| Compound | Symmetry | System | measured | Functional | Remark | V/N [A^3/atom] |
|---|---|---|---|---|---|---|
| Hg1 Te2 Zn1 | I-42d, no. 122 | at 4.5 GPa | - | HISS | - | 29.0 |
| LaCuAs2 | R-3m | - | - | TM | - | 20.4 |
| Sr2LuPO6 | Fm-3m | started as R-3 | - | DFT-LDA | - | 11.4 |
| Al5 As1 Ga1 N5 | R3, no. 146 | - | - | SG4 | - | 12.1 |
| Al1 As1 Ga1 P1 | R3m, no. 160 | -1% uniaxial strain along [0001] | - | PET-MAD-S 1.6+D3(BJ) (machine-learned potential) | - | 21.1 |
| V1 Zr2 | P6/mmm, no. 191 | - | - | r²SCAN+D3(BJ)-ATM | - | 19.5 |
| Mg4ZnSe5 | R3m | - | - | SevenNet-l3i5 (machine-learned potential) | - | 26.4 |
| Cl4 Fe1 Li1 | I-4, no. 82 | - | - | HISS | doubtful: it relaxed to a cell whose proportions differ from the given one's by over 8% | 30.0 |
| Ba1 Se2 Te1 | P4mm, no. 99 | -1% biaxial strain in the (001) plane | - | WC | - | 30.4 |
| Ta | Im-3m | -1.2% uniaxial strain along [111] | unstrained Ta (Im-3m): volume = 18.06 Å³/atom (diffraction) | AM05+SOC | - | 17.5 |
| La3 O2 Pb1 | Fmmm, no. 69 | - | - | r2SCAN meta-GGA | - | 23.9 |
| alpha-PbO2-type MgH2 | - | started as Pbcn | MgH2 (P42/mnm): volume = 10.27 Å³/atom (diffraction) | DFT-LDA | - | 9.5 |
| ZrV3B8 | P6/mmm | - | - | TM | - | 8.3 |
| YNiC2 | Amm2 | - | - | vdW-DF-C09 | - | 11.9 |
| GdTaO4 | P2/c | - | volume = 12.61 Å³/atom (diffraction) | PET-OMat-S (machine-learned potential) | - | 13.0 |
| In1 Pd1 | P6/mmm, no. 191 | - | - | r2SCAN meta-GGA | - | 20.3 |
| Hg1 Pd1 Ti4 | P4/mmm, no. 123 | - | - | r²SCAN+rVV10 | - | 16.9 |
| Pt2 Rh1 Sn2 | P-3m1, no. 164 | - | - | r²SCAN+SOC | - | 19.1 |
| V2Co | I4/mcm | - | - | DFT (PBEsol) | - | 12.2 |
| Au4 Eu2 Ga1 In2 Zn1 | C222, no. 21 | - | - | HSE06 hybrid DFT | - | 23.3 |
| Ag1 Au1 | I4_1/amd, no. 141 | - | - | MACE-MPA-0 (machine-learned potential) | - | 18.0 |
| Be1 N2 Pb1 | I-42d, no. 122 | - | - | MACE-MPA-0 (machine-learned potential) | - | 12.0 |
| Al4 Si1 | I4/m, no. 87 | - | - | MACE-MPA-0 (machine-learned potential) | - | 15.8 |
| Hf2 S2 Se4 Zr1 | P3m1, no. 156 | - | - | r²SCAN+D3(BJ)+SOC | - | 24.3 |